First-principles data

Task: estimate the r²SCAN result for Y₃Fe₂Si₃ (Cmcm).
Answer: volume 19 Å^3/atom

Q: What does r2SCAN+rVV10 give for yttrium borate (YBO₃) (R3̄c)?
A: The bulk modulus K is 151 GPa.
Experimentally, YBO3 (monoclinic pseudo-vaterite, C2/c) has a bulk modulus of 164 GPa (high-pressure powder XRD).

Q: What does r²SCAN give for CoPd2H2 (R-3m)?
A: The calculated bandgap is 0.0 eV.

Task: estimate the r²SCAN result for HfZnSi₂ (C2/m).
Answer: ρ_calc 7.88 g/cm³, decomposition energy (negative if stable) 31 meV atom⁻¹, cohesive energy Ec 4.69 eV/atom and electronic density of states at the Fermi level N(EF) 0.22 per eV per atom

Q: What does r2SCAN+rVV10 give for ZnGa2SiS6 (Pna21)?
A: The volume is 21 Å^3/atom.

Q: What does r²SCAN give for Ti₂Ga₂N (R3̄m)?
A: The ρ_calc is 5.93 g/cm³, the decomposition energy (negative if stable) is 51 meV atom⁻¹, the cohesive energy Ec is 5.00 eV/atom and the electronic density of states at the Fermi level N(EF) is 0.34 per eV per atom.

Q: What does r²SCAN give for Hf₅Fe₂Cu (Cm)?
A: The formation enthalpy is -0.1 eV/atom.

Task: estimate the a fit to the RPA's screening (on r2SCAN's bands) result for Sc2Ge2TeF13 (P-1).
Answer: screening parameter μ 1.30 Å⁻¹

Q: What does r2SCAN+U+rVV10 give for CuGa(CO₃)₂ (C2)?
A: The calculated minimum direct band gap is 2.24 eV.

Task: estimate the r²SCAN result for ZnIn₂SiN₄ (Pmn2₁).
Answer: total magnetic moment per atom 0.0 μB per atom

Task: estimate the r2SCAN+U result for Bi₂₅FeO₄₀ (P23).
Answer: net magnetic moment per magnetic atom with unconstrained spin directions 0.00 Bohr magnetons

Task: estimate the r²SCAN result for the (101̄3) MAX-phase Cr₂GaN surface.
Answer: surface energy γ 1.7 J m-2

Task: estimate the r²SCAN result for Be₂GeON₂ (P4̄m2).
Answer: ρ_calc 4.42 g/cm³, decomposition energy (negative if stable) 46 meV atom⁻¹ and cohesive energy Ec 5.44 eV/atom

Q: What does r2SCAN+U give for tungsten dioxide (WO₂) (Pmna)?
A: The total magnetic moment per atom is 0.0 μB per atom.

Task: estimate the r²SCAN result for Ba3Sn3Bi4 (P21/m).
Answer: formation enthalpy -0.7 eV/atom

Task: estimate the r2SCAN+rVV10 result for CaLuAgTe₃ (Pnma).
Answer: G 20 GPa and modulus of elasticity 52 GPa

Q: What does r²SCAN give for Fe₃Ni₃P₂ (C2)?
A: The bulk modulus K is 183 GPa.

Task: estimate the r²SCAN result for Zr₃Mo₂Co₂Si₂ (P4/nmm).
Answer: volume 16 Å^3/atom

Task: estimate the r²SCAN result for Ag₂NbO₃ (P1̄).
Answer: ρ_calc 6.74 g/cm³, decomposition energy (negative if stable) 15 meV atom⁻¹, cohesive energy Ec 5.18 eV/atom and electronic density of states at the Fermi level N(EF) 0.04 per eV per atom

Q: What does r²SCAN give for GdInO₂ (P3̄m1)?
A: The ρ_calc is 7.52 g/cm³, the decomposition energy (negative if stable) is 87 meV atom⁻¹, the cohesive energy Ec is 5.65 eV/atom and the electronic density of states at the Fermi level N(EF) is 0.11 per eV per atom.

Task: estimate the r²SCAN result for Cu₂WO₆ (Pc).
Answer: volume 12 Å^3/atom

Task: estimate the r2SCAN+rVV10 result for GeAs2S5 (P-1).
Answer: formation enthalpy -0.2 eV/atom

Q: What does r²SCAN give for SrCaSi₂F₁₂ (R3̄m)?
A: The formation enthalpy is -3.8 eV/atom.

Q: What does r²SCAN give for In₃WO₆ (Pm)?
A: The volume is 16 Å^3/atom.